{"compound": "B2 RuAl", "space_group": "Pm-3m", "system": "+1.5% biaxial strain in the (111) plane", "method": "AM05", "mean atomic volume [Å3/atom]": 13.4, "measured": "unstrained RuAl (Pm-3m): volume 13.39 Å³/atom (diffraction)"}
{"compound": "15R-silicon carbide", "space_group": "R3m", "system": "-0.75% (0001) biaxial strain", "method": "GGA-PBEsol", "mean atomic volume [Å3/atom]": 10.2, "measured": "unstrained SiC (P3m1): volume 10.33 Å³/atom (diffraction)"}
{"compound": "W2Se3Te", "space_group": "P3m1", "system": "P3m1 order with 6% unlike pairs", "method": "PBE+D3(BJ)", "mean atomic volume [Å3/atom]": 20.9}
{"compound": "hexagonal Fe2OS", "space_group": "P-6m2", "system": "under 10 GPa pressure", "method": "GGA-PBEsol", "mean atomic volume [Å3/atom]": 9.7}
{"compound": "rhombohedral Ti4C3N", "space_group": "R-3m", "method": "GGA-PBEsol", "mean atomic volume [Å3/atom]": 9.8}
{"compound": "α-MnS", "space_group": "Fm-3m", "method": "r²SCAN", "remark": "not the ground state", "mean atomic volume [Å3/atom]": 17.9, "measured": "volume 17.82 Å³/atom (diffraction)"}
{"compound": "orthorhombic SnHfSrBaO6", "space_group": "Pmmm", "system": "uniaxial strain ∥ [010]: -0.8%", "method": "PET-OMAD-S (machine-learned potential)", "mean atomic volume [Å3/atom]": 13.8}
{"compound": "monoclinic AlGaO3", "space_group": "Cm", "method": "GGA-PBEsol", "mean atomic volume [Å3/atom]": 10.0}
{"compound": "orthorhombic ordered Sn0.5Si0.5O2", "space_group": "Cmmm", "system": "-0.75% (001) biaxial strain", "method": "PBEsol+D3(BJ)", "mean atomic volume [Å3/atom]": 9.9}
{"compound": "HfNbCN", "space_group": "P4/mmm", "method": "SevenNet-0 (machine-learned potential)", "mean atomic volume [Å3/atom]": 11.6}
{"compound": "spinel CdY2S4", "system": "under 0.5 GPa pressure", "method": "r²SCAN", "mean atomic volume [Å3/atom]": 25.2}
{"compound": "tetragonal ZrHfSiGeO8", "space_group": "I-4m2", "system": "uniaxial strain ∥ [110]: -3%", "method": "PET-OMat-S (machine-learned potential)", "mean atomic volume [Å3/atom]": 11.4}
{"compound": "rhombohedral CdCaC2O6", "space_group": "R-3", "system": "+1% (10-10) biaxial strain", "method": "PET-OMat-S (machine-learned potential)", "mean atomic volume [Å3/atom]": 12.5}
{"compound": "In7AlSb7As", "space_group": "Pm", "method": "GGA-PBEsol", "mean atomic volume [Å3/atom]": 33.0}
{"compound": "rhombohedral NbZrSn2O6", "space_group": "R3m", "method": "r²SCAN", "mean atomic volume [Å3/atom]": 14.2}
{"compound": "Hf2ZrNbS8", "space_group": "P-3m1", "method": "PBE+D3(BJ)", "mean atomic volume [Å3/atom]": 20.7}